DFT results

| crystal | space group | system | theory | remark | result | observed |
|---|---|---|---|---|---|---|
| perovskite KCuF3 | I4/mcm | - | r2SCAN+D4 | - | calculated energy band gap 1.23 eV | - |
| BaDy2CuO5 | Pnma | - | DFT-LDA | 4f moments left out | spin magnetic moment μS on the copper atom 0.51 Bohr magnetons | - |
| A15 Ti3Au | - | - | optB88-vdW | - | volume 16.5 Å^3/atom | volume 16.54 Å³/atom (diffraction) |
| hexagonal Zn2Mo3O8 | P63mc | - | optB88-vdW | - | formation energy per atom -2.04 eV/atom | - |
| triclinic Tl4Nb2S11 | P-1 | - | DFT (PBEsol) | - | volume 24.9 Å^3/atom | volume 25.44 Å³/atom (diffraction) |
| hexagonal Ti5Ge3 | P63/mcm | using the r²SCAN-relaxed structure | RPA | - | binding energy per atom relative to free atoms 5.04 eV/atom | - |
| triclinic Cs2In2(Te4O10)(TeO3)2 | P-1 | - | rVV10 | - | calculated direct band gap 2.86 eV | - |
| CdI2-type CoI2 | - | - | optB88-vdW | - | cell parameter a 3.912 Å; cell length c 6.363 Å | a = 3.96, c = 6.65 Å (CdI2 type) |